Within MACE-MPA-0 (machine-learned potential), V$_{2}$Cu$_{3}$Pd$_{3}$ [No. 69] is found to have an average volume per atom of 13.9 A^3/atom. Within r2SCAN+D3(BJ), POI$_{3}$ [No. 31] is found to have an average volume per atom of 37.6 A^3/atom. Within PBEsol, CdTa2O6 [C2/m] is found to have an average volume per atom of 13.3 A^3/atom. Co$_{3}$Al$_{2}$Se$_{6}$ [No. 146] (all spins aligned parallel) was studied in r²SCAN (remark: doubtful), where its average volume per atom equals 23.6 A^3/atom. Hg3BeS2Se2 [Cmm2] was studied in r²SCAN, where its average volume per atom equals 24.3 A^3/atom. Within r²SCAN, Sr$_{2}$Cu$_{2}$Al [No. 166] (-1.2% isotropic strain within the (0001) plane) is found to have an average volume per atom of 28.6 A^3/atom. Within HSE06, La$_{3}$LuSc$_{2}$O$_{9}$ [No. 156] (-1% isotropic strain within the (0001) plane) is found to have an average volume per atom of 13.9 A^3/atom. Within r²SCAN, AuSnAs [No. 5] is found to have an average volume per atom of 25.2 A^3/atom. Within HSEsol, Sm2Ir3PdSi4 [P-4m2] is found to have an average volume per atom of 16.6 A^3/atom. CuNiO$_{2}$ [No. 47] (uniaxial [010] strain of +1%) was studied in r²SCAN, where its average volume per atom equals 10.2 A^3/atom. Within vdW-DF3-opt1, Hf$_{2}$TaS$_{5}$Te [No. 156] is found to have an average volume per atom of 21.9 A^3/atom. Experiment gives RuO2 (P42/mnm) a volume of 10.45 Å³/atom (diffraction). Within LDA, RuO$_{2}$ [No. 136] is found to have an average volume per atom of 10.0 A^3/atom. Measurements on C10H8BCl2N2 (P-1) find a volume of 11.18 Å³/atom (100 K, diffraction). C$_{10}$H$_{8}$BCl$_{2}$N$_{2}$ [No. 2] was studied in rVV10, where its average volume per atom equals 10.8 A^3/atom. Within PBEsol, In4PSb3 [R3m] is found to have an average volume per atom of 32.2 A^3/atom. PtRhNiAl$_{3}$ [No. 99] (uniaxial [110] strain of -1.2%) was studied in r²SCAN, where its average volume per atom equals 13.1 A^3/atom. ZrPd$_{7}$Pt [No. 44] was studied in PBEsol, where its average volume per atom equals 15.1 A^3/atom.